Compound; Symmetry; Case; experiment; Method; Volume [Å³ per atom]
SrCaFePbO6; F-43m; -; -; DFT-r2SCAN; 12.9
BrI; Cmcm; (001) in-plane biaxial strain of -2%; -; r2SCAN+D3(BJ); 36.5
CrPtRh6; P4/mmm; -; -; DFT-PBEsol; 13.4
Al5CoIr4; P4/mmm; -; -; SevenNet-0 (machine-learned potential); 13.3
AuHf4Ni3; Pm; -; -; DFT-r2SCAN; 17.0
Ni3AgCu2Sb2; R3m; -; -; MACE-MPA-0 (machine-learned potential); 14.8
GeSi3TiZr; C2; +3.6% axial strain in the [001] direction; -; DFT (LDA); 15.5
Ir3Se2Te4; C2/m; +0.75% axial strain in the [100] direction; -; DFT-PBEsol; 22.1
Cd7STe6; R3m; +0.5% biaxial strain in the (0001) plane; -; DFT-PBEsol; 33.0
Cd4HfSc3; P4/mmm; -; -; DFT-PBEsol; 20.9
AlLaO6Ru2; R3; -; -; DFT-r2SCAN; 11.1
C8H12N4; P-1; -1.2% axial strain in the [001] direction; unstrained C8H12N4 (P-1): volume 9.86 Å³/atom (183 K, diffraction); rVV10; 9.2